First-principles data

Task: estimate the PW91 result for SnNiAg2 (space group Pm, #6) (+2.25% biaxial strain in the (001) plane, other dimensions held).
Answer: mean density of states in a window of roughly ±0.2 eV centred on EF 0.513 states/eV per atom, E_strained − E_unstrained 11.44 meV/atom and average in-plane stress (tensile positive) 4.171 GPa

Task: estimate the GGA-PBE result for NiAs-type MoN (space group P63/mmc).
Answer: C33 569.5 GPa, C44 81.30 GPa, Poisson's ratio from the Hill-averaged bulk and shear moduli 0.342, longitudinal wave velocity of the polycrystalline aggregate 7.462 km s⁻¹, aggregate shear-wave velocity VS 3.659 km s⁻¹ and Debye temperature (elastic) 563.5 K

Q: What does WC give for MoNi (space group P4/mmm) (+0.8% biaxial strain in the (001) plane)?
A: The mean density of states in a window of roughly ±0.2 eV centred on EF is 1.065 states/eV per atom and the Fermi velocity averaged over the Fermi surface is 3.864 10⁵ m/s.

Task: estimate the LDA result for Zn3SeTe2 (space group Imm2, #44) (remark: doubtful: it includes the strain energy of another functional's geometry).
Answer: E_f -0.44 eV atom⁻¹

Task: estimate the SCAN result for Sc2RuFeO6 (space group C2/m).
Answer: magnetic moment per atom 0.58 Bohr magnetons per atom

Q: What does r²SCAN give for Fe3SO6 (space group R3, #146)?
A: The atomic volume is 11.9 Å³ per atom.

Task: estimate the LDA result for CuBa2HgO4 (space group P4/mmm, #123).
Answer: atomic volume 17.0 Å³ per atom

Task: estimate the CHGNet 0.3.0 (machine-learned potential) result for lonsdaleite Ge.
Answer: atomic volume 23.8 Å³ per atom
Experimentally, Ge (Fd-3m) has a volume of 22.63 Å³/atom (298 K, diffraction).

Task: estimate the PBE+U result for Bi3CuEu2Tb3 (space group P6_3/mcm, #193).
Answer: E_f -0.66 eV atom⁻¹

Task: estimate the GGA-PBEsol result for V2N (space group P42/mnm).
Answer: E_f -1.19 eV atom⁻¹
As measured, V2N (P-31m) has a formation enthalpy of -264.5 kJ/mol, or -0.9138 eV/atom (298 K).

Q: What does SevenNet-0 (machine-learned potential) give for AlYO3 (space group R-3, #148)?
A: The B0 is 165 GPa.
In the lab, AlYO3 (GdFeO3-type perovskite, Pnma) shows a bulk modulus of 192 GPa (isothermal, from high-pressure compression).

Q: What does GGA-PBEsol give for LuNi2B2C (space group I4/mmm) (+3% biaxial strain in the (001) plane, other dimensions held)?
A: The mean density of states in a window of roughly ±0.2 eV centred on EF is 0.503 states/eV per atom, the E_strained − E_unstrained is 24.64 meV/atom and the average in-plane stress (tensile positive) is 11.98 GPa.

Q: What does GGA-PBE give for ordered Hf0.5Ti0.5O2 (space group I-4m2, #119) (at 10 GPa)?
A: The volume strain εV is -5.067 %.

Task: estimate the GGA-PBE result for a sheet of Bi4Se3Te3 (remark: doubtful).
Answer: ionization potential 5.46 eV

Task: estimate the rigid-ion Morse (force field) result for SnSi3O8 (space group C2).
Answer: atomic volume 14.8 Å³ per atom

Task: estimate the GGA-PBE result for MoZrCN (space group R3m, #160).
Answer: mean density of states in a window of roughly ±0.2 eV centred on EF 0.386 states/eV per atom and Fermi velocity averaged over the Fermi surface 4.852 10⁵ m/s

Q: What does GGA-PBE give for BiLi6RbO6 (space group R-3m, #166)?
A: The E_f is -1.71 eV atom⁻¹.

Task: estimate the rVV10 result for NbVS4 (space group P-6m2, #187).
Answer: C12 55.16 GPa, C13 13.10 GPa, C33 51.50 GPa and C44 6.39 GPa

Q: What does GGA-PBEsol give for body-centered cubic K?
A: The atomic volume is 70.2 Å³ per atom.
As measured, K (Im-3m) has a volume of 72.23 Å³/atom (78 K, diffraction).

Q: What does LDA give for GeSi2O6 (space group C222, #21)?
A: The atomic volume is 14.4 Å³ per atom.

Q: What does r²SCAN give for AlIr3 (space group Pm-3m, #221) (on the lattice of Ir3In)?
A: The mean nearest-neighbour (NN) spacing is 2.801 Å and the mean bond length between the Al site and its 12 nearest neighbours is 2.801 Å.

Q: What does SCAN give for ordered In0.5Al0.5 (space group Pm-3m, #221) (on the lattice of InSn)?
A: The mean density of states in a window of roughly ±0.2 eV centred on EF is 0.489 states/eV per atom and the Fermi velocity averaged over the Fermi surface is 13.86 10⁵ m/s.

Q: What does LDA give for GaB2N2As (space group Cm, #8) (-1.2% biaxial strain in the (001) plane)?
A: The maximum first-shell bond length around nitrogen is 1.737 Å and the strain along the (001) plane normal is 0.919 %.

Q: What does MACE-MPA-0 (machine-learned potential) give for TiSi (space group Cmmm, #65)?
A: The atomic volume is 14.4 Å³ per atom.

Q: What does GGA-PBE give for InAg (space group P4/mmm, #123) (+0.5% biaxial strain in the (100) plane) (remark: without LO-TO splitting)?
A: The highest optical phonon frequency at Γ is 123 1/cm.

Q: What does HSE03 give for HfGeSi4N8 (space group Pm, #6)?
A: The calculated lowest direct band-gap energy E_dir is 3.992 eV.

Task: estimate the TPSS result for Al2YLaO6 (space group R32, #155).
Answer: calculated energy band gap 4.70 eV

Q: What does SCAN give for SnHg3S2Te2 (space group P4/mmm, #123) (remark: doubtful: it includes the strain energy of another functional's geometry)?
A: The E_f is -0.08 eV atom⁻¹.

Q: What does PET-MAD-S 1.6 (machine-learned potential) give for ordered TiTa0.5Nb0.5Si4 (space group Cm, #8)?
A: The B0 is 142 GPa.

Task: estimate the GGA-PBEsol result for HgCr2S4 (space group Fd-3m) (+0.5% uniaxial strain along [001]).
Answer: mass per unit volume 5.464 g/cm3, mean nearest-neighbour (NN) spacing 2.400 Å, minimum first-shell distance around Hg 2.498 Å, maximum first-shell bond length around mercury 2.498 Å and average transverse strain -0.194 %
As measured, unstrained HgCr2S4 (spinel, Fd-3m) has a density of 5.32 g/cm³.

Task: estimate the PET-OMat-S (machine-learned potential) result for tetragonal La2CoO4 (space group I4/mmm) (+2% uniaxial strain along [100], other dimensions held).
Answer: E_strained − E_unstrained 2.957 meV/atom and uniaxial tensile stress (negative in compression) 3.363 GPa

Task: estimate the HSE06@PBE result for PbZrO3 (space group Amm2) (-1% biaxial strain in the (001) plane).
Answer: calculated lowest direct band-gap energy E_dir 3.984 eV